Calculated properties

With Stillinger-Weber (force field), we obtain for Cd2SSe [R3m] (+1% biaxial strain in the (0001) plane) (remark: without LO-TO splitting) a highest optical phonon frequency at Γ of 359 cm-1.

As measured, InGaP2 (alloy, F-43m) has a highest zone-centre phonon of 372 cm⁻¹ (infrared transmission). Calculations on InGaP2 [P3m1] with MACE-MPA-0+D3(BJ) (machine-learned potential) (remark: without LO-TO splitting) yield a highest optical phonon frequency at Γ of 351 cm-1.

With SevenNet-l3i5 (machine-learned potential), we obtain for BaPbHf₂O₆ [Pmm2] (remark: without LO-TO splitting) a highest optical phonon frequency at Γ of 751 cm-1.

With r2SCAN+D4, we obtain for AlBiO₃ [R-3] (biaxially strained by +1.2% in the (0001) plane) (remark: without LO-TO splitting) a highest optical phonon frequency at Γ of 731 cm-1.

With PBE+D3(BJ), we obtain for PbTiCl₆ [R3] (remark: without LO-TO splitting) a highest optical phonon frequency at Γ of 313 cm-1.

Calculations on In3GaTe4 [Cmmm] with PBEsol (remark: without LO-TO splitting) yield a highest optical phonon frequency at Γ of 129 cm-1.

With PET-OMat-S (machine-learned potential), we obtain for CoNiPCl [P3m1] (remark: without LO-TO splitting) a highest optical phonon frequency at Γ of 423 cm-1.

Calculations on KNaSbNbO₆ [F-43m] with PBE (remark: without LO-TO splitting) yield a highest optical phonon frequency at Γ of 850 cm-1.

When unstrained HgS (P3121) is measured, the highest zone-centre phonon is 342 cm⁻¹ (Raman and infrared spectroscopy). With PBE+D3(BJ), we obtain for alpha-mercury sulfide (biaxially strained by -1.5% in the (10-10) plane) (remark: without LO-TO splitting) a highest optical phonon frequency at Γ of 321 cm-1.

Calculations on ordered Sc₀.₅In₀.₅N [R-3m] (at 6 GPa) with PBEsol (remark: without LO-TO splitting) yield a highest optical phonon frequency at Γ of 603 cm-1.

Calculations on ordered Ga₀.₅Al₀.₅P [P-4m2] (biaxially strained by +0.5% in the (001) plane) with PBE (remark: without LO-TO splitting) yield a highest optical phonon frequency at Γ of 438 cm-1.

With r2SCAN, we obtain for LaYGa₂O₆ [P4/mmm] (remark: without LO-TO splitting) a highest optical phonon frequency at Γ of 779 cm-1.

Calculations on nickel [P6₃/mmc] with EAM (force field) (remark: without LO-TO splitting) yield a highest optical phonon frequency at Γ of 316 cm-1.

Calculations on indium monotelluride [P6₃/mmc] with PBE+D3(BJ) (remark: without LO-TO splitting) yield a highest optical phonon frequency at Γ of 202 cm-1.

Calculations on ordered Ga₀.₂₅Al₀.₇₅N [P-43m] with SevenNet-l3i5 (machine-learned potential) (remark: without LO-TO splitting) yield a highest optical phonon frequency at Γ of 713 cm-1.

With PET-OMat-S (machine-learned potential), we obtain for Zr₂Ga₆C [Fm-3m] (remark: without LO-TO splitting) a highest optical phonon frequency at Γ of 238 cm-1.